{"formula": "Rh2CuPb", "sg": "Fm-3m", "xc": "HSE06 hybrid DFT", "mean atomic volume [Å³ per atom]": 15.2}
{"formula": "Pd5Ag3", "sg": "Cmmm", "xc": "rMS-RPBEl", "mean atomic volume [Å³ per atom]": 15.6}
{"formula": "Zr2Pd2LiAg", "sg": "Amm2", "xc": "HSE06 hybrid DFT", "mean atomic volume [Å³ per atom]": 17.6}
{"formula": "half-Heusler HfPtGe", "xc": "r2SCAN meta-GGA", "mean atomic volume [Å³ per atom]": 19.3}
{"formula": "Co6CuRuAl4", "sg": "I4mm", "xc": "BEEF-vdW", "mean atomic volume [Å³ per atom]": 12.1}
{"formula": "CdZn3S4", "sg": "Amm2", "case": "-0.8% biaxial strain parallel to (001)", "xc": "DFT-LDA", "mean atomic volume [Å³ per atom]": 19.8}
{"formula": "Cs3NbO4", "sg": "Imm2", "xc": "r2SCAN meta-GGA", "mean atomic volume [Å³ per atom]": 26.2}
{"formula": "In2SnGeAs2", "sg": "P1", "xc": "MACE-MPA-0 (machine-learned potential)", "mean atomic volume [Å³ per atom]": 26.4}
{"formula": "BeAg2SnTeSe3", "sg": "P1", "xc": "r2SCAN meta-GGA", "mean atomic volume [Å³ per atom]": 25.9}
{"formula": "GaB2N2P", "sg": "P3m1", "xc": "r2SCAN+D3(BJ)", "mean atomic volume [Å³ per atom]": 10.6}
{"formula": "MnFe2Co3", "sg": "P4/mmm", "xc": "HSE06 hybrid DFT", "mean atomic volume [Å³ per atom]": 12.0}
{"formula": "V4Mn2Ir5Ru", "sg": "I4/mmm", "xc": "HSE06 hybrid DFT", "remark": "doubtful: it relaxed to a cell whose proportions differ from the given one's by over 8%", "mean atomic volume [Å³ per atom]": 14.1}
{"formula": "Hf2V3Co", "sg": "R-3m", "case": "uniaxial [11-20] strain of -2%", "xc": "DFT (PBEsol)", "mean atomic volume [Å³ per atom]": 15.0}
{"formula": "CdHg2ZnTe4", "sg": "Amm2", "xc": "DFT (PBEsol)", "mean atomic volume [Å³ per atom]": 32.7}
{"formula": "Na2HgSiS3Se", "sg": "Cm", "xc": "HSE06 hybrid DFT", "mean atomic volume [Å³ per atom]": 23.7}
{"formula": "CsKCaH4", "sg": "I4mm", "xc": "PET-OMAD-S+D3(BJ) (machine-learned potential)", "mean atomic volume [Å³ per atom]": 19.6}
{"formula": "K2ThPbSeS3", "sg": "Pm", "xc": "DFT (PBEsol)", "mean atomic volume [Å³ per atom]": 28.6}
{"formula": "BaBi2ZrO6", "sg": "R-3", "xc": "DFT-LDA", "mean atomic volume [Å³ per atom]": 16.6}
{"formula": "Li2AgBiBr6", "sg": "R3", "case": "+2% biaxial strain parallel to (0001)", "xc": "DFT (PBEsol)", "mean atomic volume [Å³ per atom]": 27.0}
{"formula": "PtAg3", "sg": "Pm-3m", "case": "uniaxial [001] strain of -1%", "xc": "WC", "mean atomic volume [Å³ per atom]": 16.3}
{"formula": "CrB4", "sg": "Immm", "case": "+1.6% uniaxial strain along [100]", "xc": "HSE06 hybrid DFT", "mean atomic volume [Å³ per atom]": 7.3, "measured": "unstrained CrB4 (Immm): volume = 7.48 Å³/atom (293 K, diffraction)"}
{"formula": "NiAl", "sg": "C2/m", "xc": "MEAM (force field)", "remark": "doubtful: it relaxed to a cell whose proportions differ from the given one's by over 8%", "mean atomic volume [Å³ per atom]": 12.4, "measured": "NiAl (Pm-3m): volume = 11.96 Å³/atom (diffraction)"}
{"formula": "Ca2Rh3As", "sg": "R-3m", "case": "+0.5% biaxial strain parallel to (0001)", "xc": "r2SCAN meta-GGA", "mean atomic volume [Å³ per atom]": 17.6}
{"formula": "beta-KrF2", "case": "at 2 gigapascals", "xc": "DFT-LDA", "mean atomic volume [Å³ per atom]": 16.4}
{"formula": "Zn3BiI3", "sg": "Pm", "xc": "DFT (PBEsol)", "mean atomic volume [Å³ per atom]": 34.6}
{"formula": "Sr2Sb2O2S3", "sg": "C2/m", "case": "+2.4% biaxial strain parallel to (001)", "xc": "DFT (PBEsol)", "mean atomic volume [Å³ per atom]": 22.0}
{"formula": "ZnCd3Hg2Se4Te2", "sg": "Cm", "xc": "DFT (PBEsol)", "mean atomic volume [Å³ per atom]": 29.2}
{"formula": "PbS2", "sg": "Pbcn", "xc": "DFT (PBEsol)", "mean atomic volume [Å³ per atom]": 25.8}
{"formula": "Lu2PbBr2", "sg": "R-3m", "xc": "rVV10", "mean atomic volume [Å³ per atom]": 30.5}
{"formula": "HfTiGe4", "sg": "Amm2", "case": "+1.2% biaxial strain parallel to (001)", "xc": "PET-OMat-S (machine-learned potential)", "mean atomic volume [Å³ per atom]": 17.5}
{"formula": "Sr2Au", "sg": "I4/mcm", "xc": "PET-MAD-S 1.6 (machine-learned potential)", "mean atomic volume [Å³ per atom]": 35.9}
{"formula": "Hf2GaN", "sg": "P63/mmc", "xc": "GAM", "mean atomic volume [Å³ per atom]": 15.6}